CsAuZnTe2 (Cmme) | BEEF-vdW | cell volume per atom 37 Å^3/atom
La4GaPS2 (P2/m) | DFT (LDA) | cell volume per atom 26 Å^3/atom
SrHgSn (P63mc), -1% uniaxial strain along [0001] | BEEF-vdW | cell volume per atom 31 Å^3/atom
Fe2P2O7 (C2/m) | DFT (r2SCAN) | cell volume per atom 11 Å^3/atom [experiment: Fe2P2O7 (P21/c): volume = 11.11 Å³/atom (298 K, diffraction)]
Ag4 Ca1 Pd1 (F-43m, no. 216) | BLYP | cell volume per atom 21 Å^3/atom
Ag2 Au1 F6 Na3 (C2/m, no. 12), (001) biaxial strain, ε = +1.6% | DFT (r2SCAN) | cell volume per atom 15 Å^3/atom
Al7 As2 In1 N5 P1 (Pm, no. 6) | DFT (r2SCAN) | cell volume per atom 15 Å^3/atom
Zr2TiSiO8 (Imm2) | rigid-ion Morse (force field) | cell volume per atom 11 Å^3/atom